Computed values

Crystal; Space group; System; Theory; Remark; Result; experiment
Ga₂IrTi₅; I4/mmm, #139; -; r²SCAN; -; density of states within about 0.4 eV of the Fermi energy 0.773 states/eV per atom; -
Bi₅S₃SbTe₆; -; Se_Te center (site 2 of 6) in a sheet, 1 in 12; MACE-MPA-0 (machine-learned potential); -; energy of substitution -0.41 eV; -
Al₄RhRu₃; I4/mmm, #139; neutral V_Rh center, 40-atom cell; r²SCAN+SOC; -; density of states within about 0.4 eV of the Fermi energy 0.559 states/eV per atom; -
AlSnO3; P-31m; (10-10) surface, 8.6 Å film; PBEsol; -; surface energy 1.14 J/m2; -
AgMg₄Y₅; P4/mmm, #123; La_Y center (site 3 of 3), 1 in 20; r²SCAN+SOC; -; density of states within about 0.4 eV of the Fermi energy 0.931 states/eV per atom; -
WReSe4; Pmmn; -; r²SCAN; -; calculated bandgap energy 0.00 eV; -
PdPtSi₄; Fdd2, #43; -; HISS; -; mixing energy relative to PtSi₂ and PdSi₂ in the Pnnm structure 3.021 meV per atom; -
Pb₂Ru; I4/mcm, #140; -; r²SCAN+rVV10; -; cell volume per atom 21.4 Å^3/atom; -
NPtSbSr₂; P4/mmm, #123; neutral V_N center, 30-atom cell; r²SCAN; -; density of states within about 0.4 eV of the Fermi energy 0.337 states/eV per atom; -
Ruddlesden–Popper Sr3Ti2O7; I4/mmm; Ag substituting for Ti, 1 in 8; optB88-vdW; -; "calculated largest gap near EF 0.750 eV; calculated energy gap between occupied and unoccupied states 0.000 eV"; undoped Sr3Ti2O7 (I4/mmm): band gap = 3.14 eV (powder, UV-visible diffuse reflectance)
IrCuZn6; Pmm2; -; HSE06; -; density of states within about 0.4 eV of the Fermi energy 0.242 states/eV per atom; -
orthorhombic Cu₂GeSe₃; Imm2, #44; Ru_Cu center, 1 in 10; HSE06; -; density of states within about 0.4 eV of the Fermi energy 0.126 states/eV per atom; -
HfO₆SnSr₂; P2₁/c, #14; Sc_Hf center, 1 in 4; r²SCAN+rVV10; -; energy of substitution 3.09 eV; -
B11 AuTi; P4/nmm, #129; Na_Ti center, 12.5% Na; r²SCAN; -; density of states within about 0.4 eV of the Fermi energy 0.801 states/eV per atom; -
infinite-layer BaCuO₂; -; Se_O center, 1 in 16; optB88-vdW; -; density of states within about 0.4 eV of the Fermi energy 0.312 states/eV per atom; -
PtS; P4₂/m, #84; Ru_Pt center (site 3 of 3), 6.25% Ru; optB88-vdW; -; calculated energy gap between occupied and unoccupied states 0.053 eV; -
BO₃Sb; P1̄, #2; two-dimensional crystal, 1 layer; HSE03; -; calculated Eg (direct) 4.915 eV; -
Sr3CoC3PN2; Pm; -; evGW0@PBEsol; -; calculated bandgap energy 1.60 eV; -
Ag2S; P212121; (001) surface, 10.6 Å film; PBEsol+D3; -; electron affinity χ 5.13 eV; Ag2S (P21/c): electron affinity = 3.66 eV
NpSi (001) surface; Cmcm, #63; 6.8 Å film; r²SCAN; -; work function φ 4.03 eV; -
La8Sb2SeS5; Fmmm; -; PET-MAD-S 1.6 (machine-learned potential); -; "G_VRH 35.70 GPa; isotropic Young's modulus in the Voigt–Reuss–Hill (VRH) scheme 90.95 GPa; highest zone-center phonon frequency of the computed cell 254.3 1/cm; mixing energy relative to La₄SbSe₃ and La₄SbS₃ in the Pmmm structure 11.38 meV per atom; ν (Hill average) 0.274; polycrystalline longitudinal sound velocity 4.415 km/s"; -
Y2Rh5P2; P4/mmm; Se substituting for P, 1 in 8; MACE-MPA-0 (machine-learned potential); -; energy of substitution 1.28 eV; -
Mo₃Nb₂W₂ (100) surface; C2/m, #12; 5.0 Å film; PBEsol; -; calculated bandgap energy 0.00 eV; -
Nb₂Pt; I4/mcm, #140; -; PBEsol; -; lowest q = 0 optical phonon frequency ν_opt (minus sign if imaginary) 87.49 1/cm; -
Fe2Co3Ni2; C2/m; -; EAM (force field); -; compression modulus 159 GPa; -
GaGe₂V₅; I4/mcm, #140; -; PBEsol; -; "density of states within about 0.4 eV of the Fermi energy 0.833 states/eV per atom; G_VRH 99.38 GPa; isotropic Young's modulus in the Voigt–Reuss–Hill (VRH) scheme 253.3 GPa; elastic modulus C11 382.0 GPa; elastic modulus C12 108.8 GPa; elastic modulus C13 97.91 GPa"; -
karrooite (MgO₅Ti₂); Cmcm, #63; Ca_Ti center, 1 in 12; DD-r²SCANH; doubtful; calculated largest gap near EF 2.761 eV; undoped MgO5Ti2 (pseudobrookite, Cmcm): band gap = 3.4 eV
Pd₅V (100) surface; Cmmm, #65; 5.8 Å film; r²SCAN; -; "density of states within about 0.2 eV of the Fermi energy 0.876 states/eV per atom; largest single-site spin moment (m_max) 1.956 μ_B"; -
Ni₁₂Sb₃Ti; P4/mmm, #123; Au_Ni center (site 2 of 5), 4.17% Au; r²SCAN+rVV10; -; density of states within about 0.4 eV of the Fermi energy 0.686 states/eV per atom; -
MoPt₅ (100) surface; Cmmm, #65; 7.8 Å film; MEAM (force field); -; surface energy 2.36 J/m2; -
Mg3La2Zn3; R3m; (11-20) surface, 10.0 Å film; r²SCAN; -; work function φ 3.39 eV; -
Nb₂TaW₈; C2/m, #12; -; PBEsol; -; Debye temperature from elastic constants 361.1 K; -